Calculated properties

## SrCaHf2O6 (Pmc21)
HSE06 results
calculated band gap: 6.00 eV

## SrCdO2 (R-3m)
LDA results
calculated band gap: 1.59 eV

## MgZnCd2Te4 (Cm, monoclinic), +3% isotropic strain within the (010) plane
HSE06 results
calculated band gap: 1.62 eV

## K3AuI2 (I4/mmm, tetragonal)
HISS+SOC results
calculated band gap: 3.43 eV

## Rh3Sn (P63/mmc, hexagonal)
PBEsol+DMFT results
calculated band gap: 0.00 eV

## MgAl2Se4 (Cccm, orthorhombic)
PBEsol results
calculated band gap: 1.36 eV

## Ba2N2Br (C2/c, monoclinic), uniaxial [100] strain of -0.8%
HISS results
calculated band gap: 0.00 eV

## Be2SSe (I-42d, tetragonal), uniaxial [100] strain of -0.8%
RS-DDH results
calculated band gap: 3.89 eV

## AgInTe2 (I-42d, tetragonal), -2.4% isotropic strain within the (100) plane
GW (G0W0 from HSE06) results
calculated band gap: 1.10 eV
experiment: unstrained AgInTe2 (I-42d): band gap 0.96 eV

## wurtzite LiF
HSE06 results
calculated band gap: 9.95 eV
experiment: LiF (Fm-3m): band gap 14.0 eV (approximate value)

## Cs2KCuF6 double perovskite, -2.4% isotropic strain within the (111) plane
HSE12 results
calculated band gap: 5.10 eV

## AgHg2GaSe4 (I-42m)
HSE06 results
calculated band gap: 0.58 eV

## Mg2PtAg (Cmmm)
PBEsol results
remark: doubtful: it relaxed to a cell whose proportions differ from the given one's by over 8%
calculated band gap: 0.00 eV

## TaNb3Mo3Al (R3, rhombohedral)
HISS results
calculated band gap: 0.00 eV

## TiGeO4 (C2/m)
DD-r2SCANH results
calculated band gap: 5.23 eV

## LaPtIn3 (I4mm), -2% biaxial strain in the (001) plane
HSE06 results
calculated band gap: 0.00 eV